Computed values

In6P5As(100) [C2], t_film = 6.3 Å by HISS -> CBM depth below vacuum 4.4 eV
Pt3Ni4(11-20) [R3m], t_film = 6.6 Å by r2SCAN meta-GGA -> surface energy σ 2.1 J/m2
Ca3PbGe2O8 [C2] by PBEsol0 (remark: doubtful: the cell and its end members may not have kept one structure) -> enthalpy of mixing ΔH_mix from the Fddd end members Ca2GeO4 and Pb2GeO4 9.749 meV per atom
RbAgF2 [R-3m], neutral Rb vacancy, 28-atom cell by AM05 -> total spin magnetic moment of the cell 1 μB, maximum local spin moment 0.100 μB
BaSr3Ni2H8 [Amm2] by HSE06 hybrid DFT -> mean bond length at the Ba site for 8-fold coordination 2.654 Å
B3P2N [Cmcm] by PET-OMat-S (machine-learned potential) (remark: doubtful: it includes the strain energy of another functional's geometry) -> enthalpy of mixing ΔH_mix from the P63/mmc end members BN and BP 176.3 meV per atom
Cu7Zn2, (10-10) slab, ~12 Å thick, outermost Cu replaced by Au by HSE06 hybrid DFT -> near-Fermi-level density of states (DOS, window half-width ≈ 0.2 eV) 0.224 states/eV per atom
PtPd9Au2 [P4/mmm], neutral vacant Pd site (site 1 of 4), pure-element reservoirs, 24-atom supercell by r²SCAN+SOC (remark: doubtful: it includes the strain energy of another functional's geometry) -> E_f 1.1 eV
InGaAsSb [Pmm2] by DFT (PBEsol) -> near-Fermi-level density of states (DOS, window half-width ≈ 0.4 eV) 0.069 states/eV per atom, enthalpy of mixing ΔH_mix from the P-4m2 end members Ga2AsSb and In2AsSb 16.72 meV per atom
cobalt(II) antimonate [P-31m] by r2SCAN meta-GGA (remark: not the ground state) -> lattice parameter along the a axis 5.189 Å, unit cell dimension c 4.454 Å; vs experiment: a = 5.132, c = 4.552 Å (powder XRD)
Ti3Cu4Si2 [P-62m], neutral Ti on the Cu site (12-fold site), pure-element reservoirs, 27-atom supercell by r²SCAN+rVV10 (remark: doubtful: it includes the strain energy of another functional's geometry) -> E_f 0.6 eV
hawleyite (cadmium monosulfide), substitutional vanadium on the Cd site, substitution level 1/16 by PET-OMat-S (machine-learned potential) -> ΔE_sub 0.6 eV
TiCr2 [Fd-3m], Lu substituting for Ti, 1 in 8 by DFT-LDA (remark: doubtful: it includes the strain energy of another functional's geometry) -> ΔE_sub 1.5 eV
cesium hexachloroselenate(IV) [Fm-3m], neutral vacant Se site, supercell of 36 atoms by vdW-DF2 (remark: doubtful) -> theoretical widest gap in the density of states around E_F 0.651 eV
MoCo2Al [Fm-3m], (110) surface, 4.1 Å film by r2SCAN meta-GGA -> spin polarisation near the Fermi level -41.78 %, maximum local spin moment 0.848 μB
Mg2Rh5B2Ge [P4/mbm], Ga substituting for Ge, 1 in 4 by r2SCAN meta-GGA -> ΔE_sub -0.4 eV
VAlO3(100) [P2_1/m], t_film = 19.6 Å by HISS (remark: not the ground state) -> E_vac − E_VBM 7.2 eV
In3GaAl3N7 [Cm] by HSE06 hybrid DFT -> theoretical widest gap in the density of states around E_F 2.115 eV, theoretical energy gap between occupied and unoccupied states 2.115 eV
Ti2Cu3Al [P63/mmc] by PBEsol+DMFT -> maximum long-time d-shell magnetic moment in the paramagnetic phase 0.712 μB, maximum short-time (τ = 0) d-shell moment 1.763 μB
Sc3Ru2NiSn3, (10-10) slab, roughly 13 angstroms thick, using the ordered phase's crystallographic axes, outermost scandium atoms replaced by hafnium by DFT (PBEsol) -> average nearest-neighbor distance 2.657 Å, distance between the outermost atomic planes 11.03 Å, nearest-neighbor distance between a substituted site and the rest of the film 2.566 Å
CoPd2 [C2/m] by PET-OMat-S (machine-learned potential) -> formation energy from the elements 0.0 eV/atom
LaLuTa2N4O2 [Fmm2] by MACE-MPA-0 (machine-learned potential) -> highest Γ-point phonon frequency of the simulation cell 919.8 cm⁻¹
LaTi2Ga4, (100) slab, roughly 14 angstroms thick, using the ordered phase's crystallographic axes, outermost gallium atoms replaced by aluminum by HISS -> theoretical VBM–CBM gap 0.0 eV
Nb6FeSn2 [P31m], substitutional Ge on the Sn site, substitution level 1/6 by r2SCAN meta-GGA -> near-Fermi-level density of states (DOS, window half-width ≈ 0.4 eV) 0.676 states/eV per atom
NbVGe2Sb2 [P4mm], substitutional Ti on the Nb site, substitution level 1/4 by DFT-LDA (remark: doubtful: it includes the strain energy of another functional's geometry) -> ΔE_sub -0.4 eV
AgMnInTe3 [P1], neutral vacant Ag site, pure-element reservoirs, 36-atom supercell by DFT-LDA (remark: doubtful: it includes the strain energy of another functional's geometry) -> E_f 0.9 eV
SrPdAuSi2 [I-4m2], substitutional In on the Si site, substitution level 1/10 by DFT (PBEsol) -> ΔE_sub 0.3 eV
MnVCrWO8 [Cmm2] by r2SCAN meta-GGA -> V/N 10 Å³ per atom
TiW2(001) [I4/mmm], t_film = 19.0 Å by HSE06 hybrid DFT -> theoretical VBM–CBM gap 0.0 eV
PdAsO4 [I41md], (110) surface, 4.6 Å film by HSE06 hybrid DFT -> theoretical VBM–CBM gap 0.0 eV
CoNi5 [P-6m2] by DFT (PBEsol) -> formation energy from the elements 0.0 eV/atom
TlCrC2O6 [R-3], neutral vacant C site, pure-element reservoirs, 30-atom supercell by vdW-DF-C09 (remark: doubtful: it includes the strain energy of another functional's geometry) -> E_f 3.0 eV